{"formula": "orthorhombic Ba2O4Si", "xc": "r2SCAN meta-GGA", "a [angstrom]": 7.525, "b-axis length [angstrom]": 5.803, "unit-cell edge length c [angstrom]": 10.261, "experiment": "a = 7.513, b = 5.772, c = 10.225 Å (diffraction, on the paper's own axes)"}
{"formula": "B8Na2O13", "sg": "P21/c", "xc": "optB86b-vdW", "mean atomic volume [Å3/atom]": 10.4, "experiment": "volume 10.60 Å³/atom (diffraction)"}
{"formula": "CdCsTe3Tm", "sg": "Cmcm", "case": "on the r2SCAN+rVV10 structure", "xc": "PBE0", "remark": "4f levels left out", "computed band gap E_g [eV]": 2.85, "experiment": "band gap 2.01 eV (orthorhombic)"}
{"formula": "Bi2Cl8Hg3S2", "sg": "C2/m", "xc": "vdW-DF-cx", "computed band gap E_g [eV]": 2.93, "experiment": "optical gap 3.26 eV (at an unstated temperature, by optical measurement)"}
{"formula": "wurtz-stannite Cu2MgS4Si", "xc": "BEEF-vdW", "computed band gap E_g [eV]": 1.73, "experiment": "optical gap 3.2 eV (at an unstated temperature, by diffuse reflectance)"}
{"formula": "InNaO2", "sg": "R-3m", "xc": "BEEF-vdW", "computed band gap E_g [eV]": 1.99, "experiment": "band gap 3.9 eV (rhombohedral delafossite, powder, diffuse reflectance spectroscopy)"}
{"formula": "B3Cd4LuO10", "sg": "Cm", "case": "on the r2SCAN structure", "xc": "DD-r²SCANH with spin-orbit coupling", "computed band gap E_g [eV]": 5.08}
{"formula": "Ta4AlC3", "sg": "P63/mmc", "xc": "LAK", "heat of formation [eV atom⁻¹]": -0.52}
{"formula": "K2PdSe10", "sg": "Pbam", "xc": "MS2", "a [angstrom]": 8.447, "b-axis length [angstrom]": 16.643, "unit-cell edge length c [angstrom]": 11.142}
{"formula": "double perovskite Ba2CoO6W", "xc": "BLYP", "remark": "in its own antiferromagnetic order", "total magnetic moment per atom [μB per atom]": 0.00, "experiment": "saturation moment per atom 0.21 μB (in a saturating field, 1.6 K, pulsed-field magnetization)"}
{"formula": "Rb2In2(Te4O10)(TeO3)2", "sg": "P-1", "xc": "vdW-DF3-opt2", "heat of formation [eV atom⁻¹]": -1.40}
{"formula": "InTe-II", "xc": "r²SCAN+D3", "remark": "without LO-TO splitting", "maximum zone-center phonon frequency (no LO-TO splitting) [cm⁻¹]": 88}
{"formula": "Ba2InSmTe5", "sg": "Cmc21", "xc": "HSE06 hybrid DFT", "remark": "4f levels left out", "computed smallest direct band-gap energy E_g,dir [eV]": 1.42}
{"formula": "Fe12O19Sr", "sg": "P63/mmc", "xc": "PBE+D3", "remark": "D3 may have made this false", "mean atomic volume [Å3/atom]": 10.5, "experiment": "volume 10.39 Å³/atom (diffraction)"}
{"formula": "orthorhombic IrSi", "xc": "r²SCAN0", "computed band gap E_g [eV]": 0.00}
{"formula": "Ba4Ga4Se12Sn", "sg": "P-421c", "case": "on the r2SCAN+rVV10 structure", "xc": "an optimally tuned hybrid with spin-orbit coupling", "computed smallest direct band-gap energy E_g,dir [eV]": 2.96, "experiment": "band gap 2.16 eV (tetragonal)"}